Computed values

When NaCl-type CaS is calculated with HSE06+D3, the average volume per atom is 22.0 A^3/atom. Experiment gives CaS (Fm-3m) a volume of 23.03 Å³/atom (diffraction).
We ran DFT-r2SCAN on Fe7Ni [Im-3m] and found that its average volume per atom is 11.6 A^3/atom.
We ran DFT-r2SCAN on Pd4Cu3 [C2/m] and found that its average volume per atom is 13.8 A^3/atom.
When NdIr2B2 [Fddd] is calculated with DFT-r2SCAN, the average volume per atom is 15.0 A^3/atom.
When AgBiCr2O8 [I-4] is calculated with HSE06+D3, the average volume per atom is 12.2 A^3/atom. Experimentally, it has a volume of 12.94 Å³/atom (diffraction).
When Y2IrGe [Amm2] is calculated with DFT-r2SCAN, the average volume per atom is 22.2 A^3/atom.
We ran DFT-r2SCAN on TiZnGa2 [P4/mmm] and found that its average volume per atom is 14.8 A^3/atom.
When Ba2O [P4/nmm] is calculated with rev-vdW-DF2, the average volume per atom is 40.0 A^3/atom.